Calculated properties

| Crystal | Symmetry | Case | measured | Functional | Average volume per atom [A^3/atom] |
|---|---|---|---|---|---|
| SrCaCu₂Sb₂ | P-3m1, No. 164 | uniaxial [0001] strain of +2% | - | GGA-PBE | 25.5 |
| Hg4Se3S | P-43m | +2.4% biaxial strain in the (001) plane | - | GGA-PBEsol | 28.4 |
| corundum-type gallium oxide | - | -2.4% (0001) biaxial strain | unstrained Ga2O3 (C2/m): volume = 10.44 Å³/atom (273 K, diffraction) | GFN1-xTB (tight binding) | 10.1 |
| H₁₂CrP₄Cl₂I | C2/m, No. 12 | - | - | GGA-PBEsol | 17.7 |
| ordered Ga₀.₅Al₀.₅N | Pmn2₁, No. 31 | - | - | GGA-PBE | 11.2 |
| TaMo₅ | P2/m, No. 10 | - | - | PW91 | 16.2 |
| ZnS₃ | P-4m2, No. 115 | - | - | GGA-PBEsol | 17.3 |
| SrCaRu₂O₆ | I-42m, No. 121 | - | - | GGA-PBE | 12.0 |